DFT results

When InGaAlP3 [No. 156] ((0001) biaxial strain, ε = -1%) is calculated with HSE06@PBE, the computed band gap is 1.92 eV. When Ge2BiSc3Te8 [No. 6] is calculated with revTPSS (remark: doubtful: the gap is so narrow that the bands may be crossed or inverted), the computed band gap is 0.12 eV. When SrHfO3 [Imma] (+1% uniaxial strain along [100], other dimensions held) is calculated with HSE06@PBE, the computed band gap is 5.83 eV. In experiments on unstrained SrHfO3 (cubic perovskite, Pm-3m), the band gap is 6.1 eV. When WMoSe4 [No. 187] ((0001) biaxial strain, ε = +1.5%) is calculated with HSE06@PBE, the computed band gap is 1.18 eV. When Mo0.5W0.5Se2 (monolayer, P63/mmc) is measured, the optical gap is 1.57 eV (monolayer, 300 K, photoluminescence).